Calculated properties

Task: estimate the r2SCAN+D3(BJ) result for SbB3N4 (space group P-4m2, tetragonal).
Answer: mean atomic volume 8 Å³/atom

Q: What does DFT-PBEsol give for MgCu2SiS4 (space group I-42m, tetragonal)?
A: The mean atomic volume is 18 Å³/atom.
Measurements on MgCu2SiS4 (Pmn21) find a volume of 18.83 Å³/atom (293 K, diffraction).

Task: estimate the PET-OMAD-S (machine-learned potential) result for K2MgGeTe4 (space group I-42m, tetragonal).
Answer: mean atomic volume 32 Å³/atom

Task: estimate the DFT-PBEsol result for PbSn2ZnSeS3 (space group Cm, monoclinic).
Answer: mean atomic volume 24 Å³/atom

Task: estimate the DFT-PBEsol result for W2V4C5Si (space group P3m1, trigonal).
Answer: mean atomic volume 10 Å³/atom

Q: What does DFT-HSE06 give for Sr2MnHgO2Se2 (space group Cm, monoclinic)?
A: The mean atomic volume is 23 Å³/atom.

Task: estimate the DFT-PBEsol result for intermetallic Ru2IrNi2Al5 (space group P4mm, tetragonal) (+3% [100] uniaxial strain).
Answer: mean atomic volume 13 Å³/atom

Task: estimate the DFT-PBEsol result for BaMgSe2 (barium magnesium selenide) (space group P63/mmc, hexagonal).
Answer: mean atomic volume 27 Å³/atom

Task: estimate the SCAN result for intermetallic PtAg3 (space group Pm-3m, cubic) (external pressure of 2 GPa).
Answer: mean atomic volume 16 Å³/atom

Task: estimate the PET-MAD-S 1.6+D3(BJ) (machine-learned potential) result for Ca3W2O9 (calcium tungsten oxide) (space group R-3m, rhombohedral).
Answer: mean atomic volume 12 Å³/atom

Task: estimate the HSE06+D3(BJ) result for Hf3SSe2Te3 (space group P3m1, trigonal) (-1.5% (0001) biaxial strain).
Answer: mean atomic volume 25 Å³/atom

Task: estimate the HSE03+SOC result for eta-AuSn4 (space group Ccce, orthorhombic) (-0.8% (001) biaxial strain).
Answer: mean atomic volume 25 Å³/atom
Measurements on unstrained AuSn4 (Aea2) find a volume of 24.84 Å³/atom (diffraction).

Task: estimate the DFT-r2SCAN result for AgIn2AsS2 (space group I-4m2, tetragonal).
Answer: mean atomic volume 26 Å³/atom

Task: estimate the DFT-r2SCAN result for TiRuRhGe (titanium ruthenium rhodium germanide) (space group F-43m, cubic).
Answer: mean atomic volume 14 Å³/atom

Task: estimate the DFT-HSE06 result for Sr2LaBiO6 (strontium lanthanum bismuth oxide) (space group R-3, rhombohedral).
Answer: mean atomic volume 16 Å³/atom

Task: estimate the SevenNet-0 (machine-learned potential) result for YScV2O8 (yttrium scandium vanadium oxide) (space group I-4, tetragonal).
Answer: mean atomic volume 12 Å³/atom

Q: What does DFT-PBEsol give for ordered GaP0.4As0.4Sb0.2 (space group R3m, rhombohedral) (external pressure of 3 GPa)?
A: The mean atomic volume is 22 Å³/atom.

Task: estimate the SevenNet-l3i5 (machine-learned potential) result for intermetallic SrAg5Ga (space group I-4m2, tetragonal).
Answer: mean atomic volume 21 Å³/atom

Task: estimate the r2SCAN+D3(BJ)-ATM result for Sr4TiSnO8 (strontium titanium tin oxide) (space group C2/m, monoclinic).
Answer: mean atomic volume 14 Å³/atom

Q: What does DFT-PBEsol give for Cu2Al2S3O (space group Pm, monoclinic)?
A: The mean atomic volume is 15 Å³/atom.

Task: estimate the WC result for intermetallic HfNbV4 (space group F-43m, cubic).
Answer: mean atomic volume 15 Å³/atom

Task: estimate the DFT-PBEsol result for Sn4Se3Te (space group R-3m) (+0.75% biaxial strain in the (0001) plane).
Answer: mean atomic volume 28 Å³/atom

Q: What does SevenNet-l3i5 (machine-learned potential) give for HgGaAlS3Se (space group P1, triclinic)?
A: The mean atomic volume is 24 Å³/atom.

Task: estimate the DFT-PBEsol result for Ta2V3Mn (space group R-3m).
Answer: mean atomic volume 14 Å³/atom